| compound | space group | system | measured | method | remark | work function [eV] |
|---|---|---|---|---|---|---|
| cubic PdSe₂ (0 1 0) surface | - | t_film = 9.4 Å | PdSe2 (puckered pentagonal layered, Pbca): work function = 4.88 eV (film, 20 layers, Kelvin probe force microscopy) | DFT-PBE | - | 4.85 |
| tetragonal AlPt (1 1 0) surface | P4/mmm | t_film = 13.7 Å | - | AM05 | - | 4.84 |
| Al₂BN₃ | - | neutral vacant N site in a sheet, 24-atom host supercell | - | PW91 | - | 2.51 |
| γ-FeLiO₂ (0 0 1) surface | I4₁/amd | t_film = 8.4 Å | - | DFT-PBE | not the ground state | 4.39 |
| TaBiSe₄ | - | 2D form | - | WC | - | 5.54 |
| monoclinic OsSbSe (0 0 1) surface | P2₁/c | t_film = 8.9 Å | - | hybrid DFT (HSE06) | doubtful: the k-mesh, or the interpolation on it, may be too coarse | 4.89 |
| trigonal WHfCN (112̄0) surface | P3m1 | t_film = 7.4 Å | - | DFT-PBEsol | - | 4.24 |
| β-Pd₃Mg (1 1 1) surface | - | t_film = 6.8 Å | - | DFT-PBE | - | 4.59 |
| W | Im-3m | (110) surface, 17.9 Å film | work function = 5.25 eV ((110) face, clean surface) | DFT (r2SCAN) | - | 4.87 |
| δ′-NbN (101̄0) surface | - | t_film = 7.7 Å | NbN (phase not stated): work function = 3.92 eV | rev-vdW-DF2 | - | 3.89 |
| CaMgSi | Pnma | (010) surface, 4.4 Å film | - | DFT-PBEsol | - | 2.79 |
| orthorhombic CuSe₂ (0 1 0) surface | - | t_film = 12.5 Å | - | DFT-PBE | - | 5.10 |
| B2 FeCo (1 1 0) surface | - | t_film = 8.0 Å | - | DFT-PBE | - | 4.82 |
| monoclinic WTa₂S₆ | Cm | 2D form, number of layers: 1 | - | DFT-PBEsol | - | 5.97 |
| Sc | - | film with its surfaces parallel to the (111) planes, t ≈ 8 Å, outermost Sc atoms replaced with Zr | - | DFT (r2SCAN) | - | 4.23 |
| orthorhombic SnBa (0 0 1) surface | Cmcm | t_film = 9.4 Å | - | DFT-PBEsol | - | 3.00 |